DFT results

Cs2MgMnCl6 (space group I4/mmm) was studied in GW (G0W0@r2SCAN), where its theoretical widest gap in the density of states around E_F equals 5.749 eV and its theoretical energy gap between occupied and unoccupied states equals 5.749 eV. Within RS-DDH, Cl substituting for B (site 1 of 5) in MgB7 (space group C2/m) (1 in 56) is found to have a theoretical widest gap in the density of states around E_F of 0.605 eV and a theoretical energy gap between occupied and unoccupied states of 0.605 eV. In experiments on undoped MgB7 (Imma), the band gap is 1.9 eV (single crystal, UV-vis spectroscopy). Within LDA+U, mercury on the gallium site in AgCuInGaTe₄ (space group I4̄, no. 82) (with 20% mercury) is found to have a theoretical widest gap in the density of states around E_F of 0.329 eV and a theoretical energy gap between occupied and unoccupied states of 0.000 eV. Arsenic on the selenium site (site 1 of 3) in Cd₇ZnS₅Se₃ (space group P3m1, no. 156) (1 out of 9) was studied in r2SCAN+D4, where its theoretical widest gap in the density of states around E_F equals 0.865 eV and its theoretical energy gap between occupied and unoccupied states equals 0.000 eV. MgAl2O4 (space group Cmcm) was studied in r2SCAN+D3(BJ), where its theoretical widest gap in the density of states around E_F equals 6.165 eV and its theoretical energy gap between occupied and unoccupied states equals 6.165 eV. Within r2SCAN0, H substituting for O (next to 1 Cu and 2 Mo) in CuMoO4-III (space group P-1) (6.25% H) (remark: not the ground state; doubtful) is found to have a theoretical widest gap in the density of states around E_F of 2.184 eV and a theoretical energy gap between occupied and unoccupied states of 2.184 eV. Within PBEsol, a neutral O interstitial in Pm2O3 (space group P-3m1) (30-atom cell) (remark: 4f levels left out) is found to have a theoretical widest gap in the density of states around E_F of 3.409 eV and a theoretical energy gap between occupied and unoccupied states of 3.409 eV. Within BLYP, bismuth on the selenium site in MgCdSe₂ (space group P4̄m2, no. 115) (1 out of 16) is found to have a theoretical widest gap in the density of states around E_F of 0.483 eV and a theoretical energy gap between occupied and unoccupied states of 0.124 eV. SnSi3 (space group Pmmn) was studied in HSE06, where its theoretical widest gap in the density of states around E_F equals 0.819 eV and its theoretical energy gap between occupied and unoccupied states equals 0.819 eV. Within HSE06, Cd6SnSi5P9As3 (space group P1) (far pair) is found to have a theoretical widest gap in the density of states around E_F of 1.943 eV, a theoretical energy gap between occupied and unoccupied states of 1.943 eV and a pair interaction energy E_int (negative values indicate attraction) of -0.036 eV. Within HSE06, aluminum on the boron site in Ag₂B₂MnO₆ (space group R3̄, no. 148) (1 out of 8) is found to have a theoretical widest gap in the density of states around E_F of 2.248 eV, a theoretical energy gap between occupied and unoccupied states of 2.248 eV, a total spin magnetic moment of the cell of 12 μ_B and a maximum spin magnetic moment on a single atom of 3.068 μ_B. Phosphorus on the oxygen site in LuSb₂O₄Cl (space group P4/mmm, no. 123) (1 out of 16) was studied in HISS (remark: doubtful: the cells may differ in a second way, such as a distortion that only some of them made, so their differences needn't come from the stated change), where its theoretical widest gap in the density of states around E_F equals 1.934 eV and its theoretical energy gap between occupied and unoccupied states equals 1.934 eV.